crystal & space group & theory & bulk modulus B_0 [GPa] & experimental value \\
\hline
LiNbO3-type magnesium metastannate & - & DFT (r2SCAN) & 176 & - \\
monoclinic ZnSbO2Cl & P2_1/m, monoclinic & r2SCAN+rVV10 & 52 & - \\
tetragonal InTaRu2 & P4/mmm, tetragonal & DFT (r2SCAN) & 222 & - \\
CeHf3O8 & P-1 & DFT (r2SCAN) & 130 & - \\
orthorhombic Y3N2 & Fddd, orthorhombic & r2SCAN+D4 & 113 & - \\
orthorhombic PdCuS2 & Pmna, orthorhombic & DFT (r2SCAN) & 95 & - \\
triclinic V8AlZn16Bi7O48 & P1, triclinic & DFT (r2SCAN) & 80 & - \\
tetragonal WNb2B2 & P4/mbm, tetragonal & DFT (r2SCAN) & 286 & - \\
AlTeI & Pnma & r2SCAN+rVV10 & 18 & - \\
orthorhombic FeMn3Ge2 & Ibam, orthorhombic & DFT (r2SCAN) & 94 & - \\
cubic NiZr16As15 & Im-3m, cubic & DFT (r2SCAN) & 125 & - \\
cubic ZnPdTi6 & Pm-3, cubic & DFT (r2SCAN) & 127 & - \\
orthorhombic RhNi2Nd2 & Cmce, orthorhombic & DFT (r2SCAN) & 104 & - \\
rhombohedral PaCuF6 & R-3, rhombohedral & r2SCAN+rVV10 & 27 & - \\
KGdCuO3 & C2/m & r2SCAN+U+rVV10 & 93 & - \\
orthorhombic SnCu3 & Cmcm, orthorhombic & DFT (r2SCAN) & 125 & bulk modulus = 113.8 GPa (by the pulse-echo method) \\